{"compound": "3R-ScCuO₂", "system": "at a pressure of 1.5 GPa", "experiment": "ScCuO2 (3-layer polytype, R-3m) at ambient pressure: optical gap 3.88 eV (powder, UV-vis absorption spectra)", "method": "HSE06", "computed band gap [eV]": 3.62}
{"compound": "hexagonal HfZrN₂", "space_group": "P6̄m2", "method": "LDA", "lattice constant a [Å]": 3.122, "lattice constant c [Å]": 5.379, "density [g/cm³]": 10.89, "mean distance to the nearest neighbour [Å]": 2.243}
{"compound": "orthorhombic SiGe", "space_group": "Ama2", "method": "LDA", "volume [Å³/atom]": 20.6}
{"compound": "orthorhombic As₃N₅", "space_group": "Imm2", "system": "-1.2% equibiaxial strain in (100)", "method": "PBEsol", "electron effective mass [m_e]": 0.23}
{"compound": "cubic NiCu₂", "space_group": "Fm3̄m", "method": "PBEsol", "remark": "without LO-TO splitting", "highest zone-center phonon [cm-1]": 289}
{"compound": "hexagonal W₃ReSe₈", "space_group": "P6̄m2", "system": "+1.6% [112̄0] uniaxial strain, lateral dimensions fixed", "method": "PBE+D3(BJ)", "computed band gap [eV]": 0.00}
{"compound": "2H-TaS2", "space_group": "P63/mmc", "method": "optB88-vdW", "density of states within about 0.2 eV of the Fermi level [states/eV per atom]": 0.779}
{"compound": "MgZn2O3", "space_group": "Cm", "method": "MACE-MPA-0 (machine-learned potential)", "volume [Å³/atom]": 12.3}